DFT results

ordered Hg0.25Zn0.75S (space group P3m1, no. 156), +1% biaxial strain in the (0001) plane by DFT-HSE06 => calculated lowest direct band-gap energy E_dir 1.904 eV, harmonic mean of the directional hole effective masses 0.521 mₑ
Ag2AsInTe4 (space group I-4, no. 82) by DFT-r2SCAN => calculated lowest direct band-gap energy E_dir 1.018 eV
CaO3Zn2 (space group Immm, no. 71) by DFT (LDA) => calculated lowest direct band-gap energy E_dir 1.877 eV
C10H8 (space group P21/c, no. 14) by HSE06+D3(BJ) => calculated lowest direct band-gap energy E_dir 4.014 eV [lab value: optical gap 3.9 eV (lowest singlet exciton)]
Cl6Cs2NaSc double perovskite (space group Fm-3m, no. 225) by mBEEF => calculated lowest direct band-gap energy E_dir 4.516 eV
AgAlMgSe3 (space group Cm, no. 8), -1% uniaxial strain along [010] by DFT-HSE06 => calculated lowest direct band-gap energy E_dir 1.923 eV, harmonic mean of the directional hole effective masses 0.875 mₑ, strain energy 0.445 meV atom⁻¹, uniaxial stress (+ tensile, − compressive) -0.565 GPa
IrBiSe (space group P213) by GLLB-SC => calculated lowest direct band-gap energy E_dir 1.286 eV
C4Se6 (space group P21/c, no. 14) by HSE06+D3(BJ) => calculated lowest direct band-gap energy E_dir 1.790 eV, harmonic mean of the directional hole effective masses 1.212 mₑ
BiInO4 (space group Cmcm, no. 63) by DD-RSH-CAM => calculated lowest direct band-gap energy E_dir 2.743 eV
CHP5O3 (space group Cc, no. 9) by evGW@r²SCAN => calculated lowest direct band-gap energy E_dir 2.252 eV
AgBi3O6 (space group P2/m, no. 10), on the lattice of CuBi3O6 by B3LYP => calculated lowest direct band-gap energy E_dir 2.017 eV
rutile GeO2 (space group P42/mnm, no. 136), -0.5% uniaxial strain along [100] by PBE0@PBE => calculated lowest direct band-gap energy E_dir 4.196 eV [lab value: unstrained GeO2 (rutile, P42/mnm): band gap 4.68 eV]